Calculated properties

compound & space group & case & method & remark & result & measured \\
\hline
2H-tantalum disulphide & - & uniaxial strain ε = +1.5% along [1$\bar{1}$00] & rVV10 & - & mean atomic volume 20.0 A^3/atom & unstrained TaS2 (P63/mmc): volume 19.18 Å³/atom (diffraction) \\
Mg2ZnC3N6 & C2/m & at 16 GPa & HSE06 & without LO-TO splitting & top zone-centre optical mode 2228 cm-1 & - \\